Calculated properties

Within PBEsol on HSE06 bands with spin–orbit coupling, MgAgAs-type TiPtGe (-1.5% (110) biaxial strain) is found to have an isotropically averaged hole mobility (T = 300 K) of 127.3 cm²/(V s), an average hole mobility in the strained plane at 300 K of 160.4 cm²/(V s) and a μp normal to the strained plane at 300 K of 61.17 cm²/(V s). Ga₂AlP₂Sb (I4̄m2, tetragonal) was studied in GGA-PBEsol, where its effective mass of electrons equals 0.10 m_e. Ca₄AsTe₂Cl (I4/mmm, tetragonal) was studied in r2SCAN meta-GGA, where its E_f equals -1.9 eV/atom. Within r2SCAN meta-GGA, In2CoNiSb2 (R3m) (-0.5% biaxial strain in the (10-10) plane) is found to have a lattice constant c of 21.31 Å, a ρ of 8.375 g/cm^3, an average nearest-neighbour interatomic distance of 2.649 Å, a shortest center-to-vertex distance in the Co coordination polyhedron of 2.631 Å, a distance from Co to its farthest first-shell neighbor of 2.674 Å and a relative change in the (101̄0) interplanar spacing of 0.477 %. Y₃LiCu₂ (P4/mmm, tetragonal) (keeping the Y₃PdCu₂ lattice) was studied in GGA-PBEsol, where its room-temperature resistivity equals 26 uOhm cm. Y2ZrScP2 (Immm) (-1.6% biaxial strain in the (001) plane) was studied in r2SCAN meta-GGA, where its lowest optical-branch frequency at the BZ center (negative for an imaginary mode) equals 126.8 cm^-1. AuGaTe2 (I-42d) (+3.6% uniaxial strain along [110], other dimensions held) was studied in DFT-LDA, where its strain energy Es equals 10.65 meV per atom and its uniaxial stress σ (positive in tension) equals 3.285 GPa. Ge₇C (Pmm2, orthorhombic) was studied in GGA-PBEsol, where its transverse sound velocity vt of the polycrystalline aggregate equals 3.179 km/s and its θD from elastic constants equals 388.0 K. In3BAsSb3 (R3m) was studied in MACE-MPA-0 (machine-learned potential) (remark: without LO-TO splitting), where its top zone-centre optical mode equals 462 cm^-1. AgCuF₆ (R3̄, rhombohedral) (+1.2% (112̄0) biaxial strain) was studied in SevenNet-0 (machine-learned potential) (remark: without LO-TO splitting), where its top zone-centre optical mode equals 403 cm^-1. K₃TaSeTe₃ (R3m, rhombohedral) was studied in MACE-MPA-0 (machine-learned potential), where its lowest optical-branch frequency at the BZ center (negative for an imaginary mode) equals 44.95 cm^-1. MgBe2HgTe4 (P-42m) was studied in GGA-PBEsol, where its volume equals 27 Å3/atom. In₅Al (C2/m, monoclinic) was studied in GGA-PBEsol, where its E_f equals 0.1 eV/atom. Within r2SCAN meta-GGA, MgPdCuGa (F4̄3m, cubic) is found to have a density of states within about 0.2 eV of the Fermi energy of 0.285 states/eV per atom and an avg. Fermi velocity vF of 11.43 10⁵ m/s. Within HSE12s, In4PSb3 (R3m) is found to have a density of states within about 0.2 eV of the Fermi energy of 0.028 states/eV per atom. Within rev-vdW-DF2, Sn2S3Te (P-3m1) (+1% biaxial strain in the (0001) plane) is found to have a strain energy Es of 1.580 meV per atom and a ⟨σ∥⟩ (tension positive) of 0.957 GPa. Ti₂HfC (P6₃/mmc, hexagonal) was studied in r2SCAN meta-GGA, where its calculated energy band gap equals 0.0 eV. Within LAK, InAlN2 (P3m1) (+1% uniaxial strain along [0001]) is found to have a volume of 13 Å3/atom. Within r2SCAN meta-GGA, ordered ZnS₀.₆Se₀.₄ (R3̄m, rhombohedral) is found to have a volume of 17 Å3/atom. Within OFR2, Nb₃VO₁₀ (Pm, monoclinic) is found to have an effective mass of electrons of 1.93 m_e. orthorhombic MgSiN₂ (+1.5% (100) biaxial strain) was studied in HSE06 hybrid DFT, where its calculated minimum direct band gap equals 5.780 eV. In experiments on MgSiN2 (Pna21), the smallest direct gap is 6.35 eV (film, optical transmittance). MgLu₃O (Pm3̄m, cubic) was studied in HISS (remark: without LO-TO splitting), where its top zone-centre optical mode equals 354 cm^-1. Within r2SCAN meta-GGA, HgF2 (P3m1) (remark: doubtful: it includes the strain energy of another functional's geometry) is found to have an E_f of -1.5 eV/atom. As measured, HgF2 (Fm-3m) has a formation enthalpy of -1.4 eV/atom (298 K). Within rSCAN, AuInAg₂ (P4/mmm, tetragonal) (remark: doubtful: it includes the strain energy of another functional's geometry) is found to have an E_f of 0.0 eV/atom. Within SevenNet-l3i5 (machine-learned potential), CuGa₃As₂Te₂ (P4̄m2, tetragonal) is found to have a volume of 26 Å3/atom. BaPdCuGa (R3m, rhombohedral) (+3% (0001) biaxial strain) was studied in rev-vdW-DF2, where its density of states within about 0.2 eV of the Fermi energy equals 0.590 states/eV per atom, its avg. Fermi velocity vF equals 5.186 10⁵ m/s, its strain energy Es equals 18.67 meV per atom and its ⟨σ∥⟩ (tension positive) equals 3.980 GPa. Within HSE06+D3, Bi₂OS₂ (P4/nmm, tetragonal) ((001)-plane biaxial strain: +3%, cell clamped out of plane) is found to have an average nearest-neighbour interatomic distance of 2.516 Å, a shortest center-to-vertex distance in the O coordination polyhedron of 2.358 Å and a distance from O to its farthest first-shell neighbor of 2.358 Å. zinc-blende HgTe (-1.2% (001) biaxial strain) was studied in rVV10, where its strain energy Es equals 0.898 meV per atom and its ⟨σ∥⟩ (tension positive) equals -0.336 GPa. Li₂MgHgBi₂ (P4̄m2, tetragonal) was studied in PET-OMAD-S (machine-learned potential), where its lowest optical-branch frequency at the BZ center (negative for an imaginary mode) equals 24.39 cm^-1. Sc₂Cu₂Zn (Immm, orthorhombic) was studied in HSE06 hybrid DFT, where its density of states within about 0.2 eV of the Fermi energy equals 0.556 states/eV per atom. Rb2P2SO5 (Imm2) (on the lattice of Cs2P2SO5) was studied in r2SCAN meta-GGA (remark: without LO-TO splitting), where its top zone-centre optical mode equals 1251 cm^-1. CdHg₆S₇ (R3m, rhombohedral) was studied in GGA-PBEsol, where its volume equals 25 Å3/atom.